Computed values

Calculations on Cs2K4I5Br (Amm2) with PBEsol yield a directionally averaged hole effective mass (harmonic mean) of 1.046 m_0. Calculations on PdNi2Au2In (P3m1) with r²SCAN (remark: doubtful: this method may have relaxed the cell to another structure than the given one) yield a formation energy per atom of -0.05 eV atom⁻¹. Calculations on Mn2InAl (P4/mmm) with LDA (remark: doubtful: the cells may differ in a second way, such as a distortion that only some of them made, so their differences needn't come from the stated change) yield a max. atomic spin moment m_s of 2.699 μB. With MS-B86bl, we obtain for CB4Cl6O (R3m) (at 1 GPa) (remark: doubtful) a directionally averaged hole effective mass (harmonic mean) of 9.146 m_0. Calculations on AlB5N6 (P3m1) (at 9 GPa) with PBE0@PBE yield a calculated bandgap energy of 5.18 eV. With MGGAC, we obtain for MnNiZn6 (I4/mmm) a density of states N(E) averaged over approximately E_F ± 0.4 eV of 0.330 states/eV per atom and a max. atomic spin moment m_s of 3.500 μB. Calculations on InGa6P7 (I-4m2) with TM (remark: doubtful: it includes the strain energy of another functional's geometry) yield a formation energy per atom of -0.33 eV atom⁻¹. Calculations on a sheet of GST124 (GeSb2Te4) (uniaxial ε = -2% along the shortest lattice translation) with HSE06@PBE (remark: doubtful: the k-points may have missed a band edge, or a crossing of bands) yield a conduction band minimum below the vacuum level of 4.44 eV. With LDA, we obtain for ZrNi2Sb (Fm-3m) a formation energy per atom of -0.49 eV atom⁻¹. With TM, we obtain for ScTiPbN (P-3m1) (P-3m1-ordered, unlike-pair fraction 17%) a density of states N(E) averaged over approximately E_F ± 0.4 eV of 0.520 states/eV per atom. With PET-MAD-S 1.6 (machine-learned potential), we obtain for Sc2Rh6B (Fm-3m) an incompressibility of 203 GPa. Calculations on Sr2Pd4As3Pb (P-4m2) ((110)-plane biaxial strain: -1.5%) with r²SCAN yield a cell parameter a of 4.471 Å, a lattice parameter c of 10.49 Å, a mass density of 8.187 g cm⁻³, a mean distance to the closest neighbouring atom of 2.701 Å, a minimum distance from Pd to its nearest neighbors of 2.443 Å and a longest Pd–X distance (X = first-shell neighbor) of 2.713 Å. Calculations on BaYSb (I4/mmm) (fixed BaYBi cell) with HSE06 yield a calculated bandgap energy of 0.00 eV. Calculations on Pt2Sn3 (P2_1/m) ((010)-plane biaxial strain: +3%) with PBEsol yield a V/N of 22.6 Å^3/atom. Experimentally, unstrained Pt2Sn3 (P63/mmc) has a volume of 21.08 Å³/atom (diffraction). Calculations on Zn3TlInSe6 (R3) with r²SCAN yield a directionally averaged hole effective mass (harmonic mean) of 0.385 m_0. Calculations on TiPt2S3Se3 (P3m1) with rVV10 yield a formation energy per atom of -0.64 eV atom⁻¹.